Simulation summary

Crystal; Space group; System; Theory; Remark; Result; observed
Re8Ge; I4/mmm; -; SevenNet-0 (machine-learned potential); -; "elastic constant C11 317.8 GPa; elastic constant C12 354.1 GPa; elastic constant C13 293.4 GPa; elastic constant C33 323.9 GPa; elastic constant C44 -9.60 GPa"; -
ZrO2; Pca21; -; mBJ; -; computed smallest direct gap 4.976 eV; ZrO2 (monoclinic, P21/c): smallest direct gap = 5.3 eV (electron energy loss spectroscopy)
Ti4Mo; I4/m; +1% uniaxial strain along [100]; r2SCAN; -; volume 16.9 Å³/atom; -
LiLu2NbO6; P2_1/c; -0.8% biaxial strain in the (010) plane; HSE06; doubtful; hole mass (harmonic mean over directions) 2.958 m_e; -